Computed values

formula & space group & system & functional & remark & result & experiment \\
\hline
CuSn2GaO4 & C2/m & (100) surface, 5.6 Å film & HISS & - & ionization energy 5.7 eV & - \\
GaLaRh & P4/nmm, #129 & germanium at the gallium position (GeGa), sublattice concentration 1/8 & DFT-r2SCAN & - & energy of substitution -0.3 eV & - \\
AgMgSn & F-43m, #216 & neutral magnesium on the silver site (MgAg), 24-atom host supercell & DFT-r2SCAN & - & DOS within ~0.4 eV of E$_{F}$ 0.318 states/eV per atom & - \\
In$_{2}$O$_{8}$SnTe & Cmmm, #65 & (010) slab, 7.0 Å thick layer & DFT-HSE06 & - & E$_{surf}$ 0.4 J/m^2 & - \\
chalcopyrite ZnGeP2 & I-42d & - & DD-r²SCANH & - & calculated widest band gap in the vicinity of the Fermi level 1.923 eV; calculated highest occupied to lowest unoccupied eigenvalue gap 1.923 eV & band gap 2.0 eV (single crystal, absorption edge and electroreflectance) \\
BaCo2Si2 & I4/mmm & - & DFT-HSE06 & - & DOS within ~0.4 eV of E$_{F}$ 0.210 states/eV per atom & - \\
Mo$_{3}$Ta$_{4}$ & P6/mmm, #191 & - & DFT-PBEsol & - & ΔH$_{f}$ 0.0 eV/atom & - \\
O$_{4}$PtSn & Cmmm, #65 & (010) slab, 9.9 Å thick layer & DFT-r2SCAN & doubtful & work function Φ 6.2 eV & - \\
FeGeOS & P2$_{1}$2$_{1}$2$_{1}$, #19 & - & DFT (LDA) & - & magnetic moment 0.3 Bohr magnetons per atom & - \\
NbSSe$_{3}$W & Pmn2$_{1}$, #31 & two-dimensional crystal, N = 4 layers & optB88-vdW & - & DOS within ~0.2 eV of E$_{F}$ 0.459 states/eV per atom & - \\
AgNa$_{2}$P & Cmcm, #63 & potassium at the sodium position (KNa), sublattice concentration 1/16 & r²SCAN+D3(BJ) & - & energy of substitution 0.2 eV & - \\
CaLaPt4 & F-43m & neutral Ca-on-La antisite, 24-atom cell, from the pure elements & MS1 & doubtful: it includes the strain energy of another functional's geometry & formation energy 0.8 eV & - \\
B1 uranium monoarsenide & - & neutral arsenic-site vacancy (VAs), As-rich environment, 32 atoms per supercell & DFT (LDA) & doubtful: it includes the strain energy of another functional's geometry & formation energy 4.5 eV & - \\
AuNiPd$_{2}$ & P4/mmm, #123 & - & EAM (force field) & - & average volume per atom 15 Å³/atom & - \\
AsB$_{3}$NP & Cm, #8 & neutral nitrogen on the arsenic site (NAs), 24-atom simulation cell, with respect to the elemental phases & WC & doubtful: it includes the strain energy of another functional's geometry & formation energy -1.3 eV & - \\
Au$_{3}$CsSe$_{2}$ & C2/m, #12 & - & DFT-PBEsol & - & average volume per atom 30 Å³/atom & Au3CsSe2 (P-3m1): volume 29.64 Å³/atom (diffraction) \\
Na2MnP2O7 & P-1 & Mg substituting for Na (5-fold site), 1 in 8 & DFT-PBEsol & - & energy of substitution 1.0 eV & - \\
O$_{4}$VZr & P2/c, #13 & neutral copper interstitial (Cu$_{\mathrm{i}}$), 24-atom host supercell & DFT-r2SCAN & - & total spin moment per cell 5 Bohr magnetons; max. atomic spin moment m$_{s}$ 1.369 Bohr magnetons & - \\
Br$_{6}$CdMn$_{2}$ & - & sulfur at the bromine position (SBr) in a sheet, sublattice concentration 1/24 & DFT-PBEsol & - & energy of substitution 1.2 eV & - \\
CoFe$_{2}$Mn$_{3}$ & - & thin film exposing the (010) face, approximately 8 Å thick, indexed in the ordered unit cell, with Ni on the outermost Mn sites & DFT-PBEsol & doubtful & work function Φ 4.9 eV & - \\
Ge8Se2TeS5 & Cm & - & GW (G0W0@HSE06) & doubtful & calculated electronic band gap 0.4 eV & - \\
AsMg$_{2}$P$_{3}$Si$_{2}$ & C2, #5 & antimony at the phosphorus position (SbP) (site 2 of 2), sublattice concentration 1/12 & DFT-r2SCAN & - & a-axis lattice constant 11.84 angstrom; b lattice parameter 5.809 angstrom; unit-cell edge length c 5.825 angstrom; mean distance between the dopant and its 4 nearest neighbours 2.634 angstrom; lattice volume change on a per-atom basis 2.280 % & - \\
CN$_{2}$Ti$_{3}$ & P4/nmm, #129 & (001) slab, 12.7 Å thick layer & DFT-PBEsol & - & work function Φ 4.1 eV & - \\
Ba$_{4}$Co$_{2}$Cu$_{4}$O$_{4}$SSe$_{3}$ & Amm2, #38 & - & DFT-PBEsol & - & magnetic moment 0.2 Bohr magnetons per atom & - \\
Hg$_{2}$S$_{3}$SeZn$_{2}$ & Cm, #8 & - & DFT-PBEsol & - & ΔH$_{f}$ -0.5 eV/atom & - \\
CSY$_{2}$ & P6$_{3}$/mmc, #194 & (11-20) slab, 7.3 Å thick layer & r²SCAN+rVV10 & doubtful: it includes the strain energy of another functional's geometry & E$_{surf}$ 1.7 J/m^2 & - \\
rocksalt plutonium antimonide & - & (110) slab, 10.9 Å thick layer & DFT-r2SCAN & doubtful: the cell isn't fully relaxed & E$_{surf}$ 1.0 J/m^2 & - \\
NbMoSe4 & - & neutral Mo vacancy in a sheet, 36-atom cell & DFT-HSE06 & - & work function Φ 5.7 eV & - \\
AlSiTa$_{4}$ & I422, #97 & (100) slab, 6.2 Å thick layer & DFT-r2SCAN & - & DOS within ~0.2 eV of E$_{F}$ 1.104 states/eV per atom & - \\
GaO$_{2}$Tl & Ima2, #46 & - & MACE-MPA-0 (machine-learned potential) & - & bulk modulus K 63 GPa & - \\
AuBaGa & P2$_{1}$3, #198 & - & HSEsol & - & DOS within ~0.4 eV of E$_{F}$ 0.304 states/eV per atom & - \\
AsP3 & - & Se substituting for As in a sheet, 1 in 12 & DFT-HSE06 & - & calculated widest band gap in the vicinity of the Fermi level 1.471 eV; calculated highest occupied to lowest unoccupied eigenvalue gap 1.471 eV; total spin moment per cell 1 Bohr magnetons; max. atomic spin moment m$_{s}$ 0.373 Bohr magnetons & - \\